{"formula": "Cs2KRbTe4Se2", "sg": "Cm", "xc": "DFT-HSE06", "formation energy from the elements [eV per atom]": -0.8}
{"formula": "Rb2Li2PbO4 (010) surface", "sg": "C2/m, #12", "case": "film thickness 6.9 Å", "xc": "DFT-PBEsol", "IP [eV]": 4.1}
{"formula": "LuScMn3FeC4", "sg": "C2, #5", "xc": "DFT-PBEsol", "V/N [A^3/atom]": 11}
{"formula": "WC-type RuB", "xc": "HISS", "V/N [A^3/atom]": 10}
{"formula": "TaNbPd", "sg": "P4/nmm", "case": "(100) surface, 6.5 Å film", "xc": "HSEsol+SOC", "N(E) within ~0.2 eV of E_F [states/eV per atom]": 0.763}
{"formula": "Ba2NiCu (11-20) surface", "sg": "R3m, #160", "case": "film thickness 6.4 Å", "xc": "SOGGA", "work function Φ [eV]": 2.5}
{"formula": "Y4Ir4Ga", "sg": "C2/m, #12", "case": "neutral Y vacancy (6-fold site), 27-atom cell, chemical potentials of the pure elements", "xc": "DFT-r2SCAN", "E_f [eV]": 4.0}
{"formula": "Mg4IrPdIn2", "sg": "P-6m2, #187", "case": "neutral Mg vacancy (next to 3 In, 1 Ir, 4 Mg and 3 Pd), 32-atom host supercell", "xc": "DFT-r2SCAN", "N(E) within ~0.4 eV of E_F [states/eV per atom]": 0.420}
{"formula": "Hf2Si", "sg": "P-62m", "xc": "PET-MAD-S 1.6 (machine-learned potential)", "c44 [GPa]": 98.08, "Voigt-Reuss-Hill Poisson ratio ν_VRH": 0.252, "longitudinal sound velocity v_l (polycrystalline) [km s⁻¹]": 4.510, "polycrystalline transverse sound velocity [km s⁻¹]": 2.597, "Θ_D (elastic) [K]": 322.8}
{"formula": "L12 Pt3Ag", "sg": "Pm-3m", "case": "Ir substituting for Pt, 1 in 24", "xc": "BEEF-vdW", "N(E) within ~0.4 eV of E_F [states/eV per atom]": 0.873}
{"formula": "palmierite-type Sr3V2O8", "case": "Mg at the vanadium position, 1 out of 4", "xc": "DFT-r2SCAN", "a [angstrom]": 5.552, "lattice constant c [angstrom]": 20.67, "volume change per atom [%]": 0.677}
{"formula": "Ba6Os2N6O", "sg": "R-3, #148", "case": "neutral Li at an interstitial site, 30-atom host supercell", "xc": "HISS", "total spin magnetic moment of the cell [μB]": 1, "maximum site-projected spin moment [μB]": 0.666}
{"formula": "AuAg4CuSn4", "sg": "Pm", "xc": "DFT-PBEsol", "N(E) within ~0.4 eV of E_F [states/eV per atom]": 0.328}
{"formula": "Ta3VSe10", "sg": "Pm, #6", "xc": "DFT (LDA)", "remark": "doubtful: it includes the strain energy of another functional's geometry", "ΔH_mix relative to V2Se5 (Pmmn) and Ta2Se5 (Pmmn) [meV/atom]": 2.723}
{"formula": "GdCoPb2Si", "sg": "Fmm2, #42", "xc": "DFT-PBEsol", "bulk elastic modulus [GPa]": 81}
{"formula": "Mg3Y3Au2Ga (10-10) surface", "sg": "P-62m, #189", "case": "film thickness 19.7 Å", "xc": "MS-PBEl", "remark": "doubtful", "N(E) within ~0.2 eV of E_F [states/eV per atom]": 0.681}
{"formula": "ordered BaMg2In1.5Ga0.5", "sg": "P-4m2, #115", "case": "neutral Mg vacancy (site 2 of 3), 30-atom host supercell", "xc": "DFT-HSE06", "remark": "doubtful: the average over energy may be far from the value at the Fermi level itself, and can even change the other way", "N(E) within ~0.4 eV of E_F [states/eV per atom]": 0.468}
{"formula": "BaSr2In3Sn3H3", "sg": "R3, #146", "xc": "PET-OMAD-S (machine-learned potential)", "bulk elastic modulus [GPa]": 36}
{"formula": "ordered In0.875Ga0.125Se0.75S0.25", "sg": "P1, #1", "case": "neutral In vacancy (site 4 of 7), 32-atom cell, chemical potentials of the pure elements", "xc": "rVV10", "E_f [eV]": 2.2}
{"formula": "Ag2CdSiS4", "sg": "I-42m", "case": "(100) surface, 11.0 Å film", "xc": "HSE12", "theoretical band gap E_g [eV]": 2.3, "lab value": "bulk Ag2CdSiS4 (Pmn21): band gap = 2.56 eV (powder, diffuse reflectance)"}
{"formula": "KFeAgF6", "sg": "C2", "case": "(100) surface, 11.8 Å film", "xc": "DFT-r2SCAN", "IP [eV]": 7.7}
{"formula": "CoSe", "sg": "R-3m, #166", "case": "two-dimensional (2D) nanosheet, 4L", "xc": "DFT-HSE06", "theoretical band gap E_g [eV]": 0.0}
{"formula": "Mg3La2Co2 (100) surface", "sg": "C2/m, #12", "case": "film thickness 5.0 Å", "xc": "DFT-r2SCAN", "average nearest-neighbor distance ⟨d_NN⟩ [angstrom]": 2.631, "film thickness (nucleus to nucleus) [angstrom]": 3.346, "closest atom–atom distance [angstrom]": 2.207}
{"formula": "TaMo2C", "case": "film with its surfaces parallel to the (11-20) planes, ~8 Å thick, indexed on the ordered crystal's axes, outermost Mo replaced by V", "xc": "DFT-HSE06", "N(E) within ~0.2 eV of E_F [states/eV per atom]": 0.362, "spin polarisation of the electronic states near the Fermi level [%]": -2.80, "maximum site-projected spin moment [μB]": 1.360}